DFT results

At the PBE+SOC level, NaCl-type strontium sulfide (+4.5% shear strain between [001] and [110]) (remark: doubtful) shows an electron effective mass m* of 0.41 m₀.
According to PBE, reidite (ZrSiO4) (space group I41/a) has a volume of 10.1 Å^3/atom. In experiments on it, the volume is 9.81 Å³/atom (diffraction).
According to r2SCAN, CsCl-type PdMg (+2% biaxial strain in the (001) plane, other dimensions held) (remark: doubtful) has a mean Fermi velocity ⟨v$_F$⟩ of 6.602 10⁵ m/s and an energy relative to the unstrained structure of 7.208 meV/atom.
At the PBEsol level, K$_3$CsBr$_4$ (space group #221) shows an isotropic shear modulus μ (Hill approximation) of 7.05 GPa, an E$_{Hill}$ of 18.17 GPa, a maximum zone-centre vibrational frequency of the computational cell of 119.4 1/cm, a mixing enthalpy with respect to Fm-3m KBr and Fm-3m CsBr of 28.80 meV/atom, a ν$_H$ of 0.288 and a speed of sound (longitudinal, polycrystalline) of 2.793 km s⁻¹.
At the PBEsol level, antifluorite magnesium silicide shows a K$_0$ of 57 GPa. In the lab, Mg2Si (Fm-3m) shows a bulk modulus of 57 GPa.
At the PBEsol level, Nb$_2$CN (space group #156) shows an enthalpy of formation of -0.39 eV atom⁻¹.
According to PBEsol, t-zirconia (+3% biaxial strain in the (001) plane, other dimensions held) has an energy relative to the unstrained structure of 33.72 meV/atom and a ⟨σ$_∥$⟩ (tension positive) of 15.71 GPa.
According to PET-MAD-S 1.6 (machine-learned potential), MoWBSi (space group #156) has a lowest Γ-point phonon frequency excluding acoustic modes (imaginary reported as negative) of 183.3 1/cm.
At the PBE level, Ti$_2$ZrVN$_4$ (space group #123) shows a density of electronic states g(E) within roughly 0.2 eV on either side of the Fermi level of 0.527 states/eV per atom.
According to PBEsol, InRh$_2$Ti (space group #225) has a mass density of 10.01 g/cc, an average nearest-neighbor distance of 2.708 angstrom, a cell parameter a of 6.253 angstrom and an average distance from the Rh site to its 8 nearest neighbors of 2.708 angstrom.
According to LDA, Ge$_2$STe (space group #160) (-0.75% biaxial strain in the (0001) plane) has a volume of 22.1 Å^3/atom.
At the PBEsol level, Bi$_2$Mg$_2$Ca (space group #164) (at 1 GPa) shows a hole conductivity effective mass (directional harmonic mean) of 0.105 m₀, an isotropic shear modulus μ (Hill approximation) of 25.13 GPa, an E$_{Hill}$ of 62.92 GPa, a C$_{11}$ of 77.58 GPa and a C$_{12}$ of 29.61 GPa. As measured, Bi2Mg2Ca (P-3m1) at ambient pressure has a hole mass of 0.46 m_e (single crystal, density-of-states mass from room-temperature Seebeck and Hall data).